Compound & Space group & System & experiment & Functional & Volume [Å³ per atom] \\
\hline
monoclinic LiPS & P2$_1$/m, no. 11 & - & - & SCAN & 18.8 \\
orthorhombic CdPSb & I2$_1$2$_1$2$_1$, no. 24 & - & - & PET-OMAD-S (machine-learned potential) & 25.5 \\
hexagonal PPtSr & P$\bar{6}$m2, no. 187 & - & - & DFT (r2SCAN) & 22.0 \\
monoclinic AsAuTe$_4$ & C2/m, no. 12 & under uniaxial strain of -0.75% in the [100] direction & - & MACE-MPA-0 (machine-learned potential) & 27.3 \\
monoclinic BaCN$_2$ & C2/m, no. 12 & - & - & PET-OMAD-S (machine-learned potential) & 20.1 \\
orthorhombic BaHgSe$_2$ & Amm2, no. 38 & - & BaHgSe2 (Pmc21): volume = 30.76 Å³/atom (153 K, diffraction) & r2SCAN+D3(BJ)+SOC & 31.1 \\
hexagonal GeNaSb & P6$_3$mc, no. 186 & ε$_{biax}$ = -1% in the (0001) plane & - & HSEsol+SOC & 26.9 \\
monoclinic ordered In$_{0.5}$Ga$_{0.5}$As & Cm, no. 8 & - & - & PBEsol+D3(BJ) & 24.6 \\
monoclinic SScTe$_3$Tl$_2$Y & Pm, no. 6 & - & - & DFT (r2SCAN) & 31.4 \\
NiAs-type AlAs & P63/mmc & +1% uniaxial strain along [0001] & unstrained AlAs (F-43m): volume = 22.67 Å³/atom (diffraction) & AM05 & 18.0 \\
monoclinic Cu$_4$KNb$_2$S$_8$Tl & Pm, no. 6 & - & - & hybrid DFT (HSE06) & 24.7 \\
tetragonal AgInSe$_2$ & - & - & volume = 27.00 Å³/atom (diffraction) & DFT (LDA) & 27.2 \\
tetragonal Al$_3$CuRu$_2$ & P4/mmm, no. 123 & - & - & DFT (r2SCAN) & 13.2 \\
rhombohedral Al$_3$As$_6$Ga$_4$P & R3m, no. 160 & under uniaxial strain of +3% in the [0001] direction & - & hybrid DFT (HSE06) & 23.0 \\
hexagonal CdSe & - & - & volume = 28.05 Å³/atom (diffraction) & DFT (r2SCAN) & 28.9 \\
trigonal Mg$_2$S$_2$Sc$_2$Se$_3$ & P$\bar{3}$m1, no. 164 & - & - & rVV10 & 25.0 \\
rhombohedral S$_2$Sb$_2$Se & R$\bar{3}$m, no. 166 & - & - & r2SCAN+D3(BJ) & 25.2 \\
tetragonal Ni$_2$RhTa & P4/mmm, no. 123 & - & - & TM & 12.8 \\
monoclinic Al$_4$Ti$_3$W & C2, no. 5 & - & - & MACE-MPA-0 (machine-learned potential) & 15.7 \\
monoclinic Ge$_4$Pd$_3$Pt & Pm, no. 6 & - & - & DFT (r2SCAN) & 16.2 \\
triclinic Al$_2$BiSbTi$_8$ & P$\bar{1}$, no. 2 & - & - & HISS & 17.2 \\
Pb6HgSe7 & I4/mmm & - & - & optB88-vdW & 30.2 \\
monoclinic Mo$_4$TaW & C2/m, no. 12 & - & - & vdW-DF2 & 17.2 \\
trigonal Al$_2$AsIn$_2$N$_3$ & P3m1, no. 156 & - & - & DFT (r2SCAN) & 15.8 \\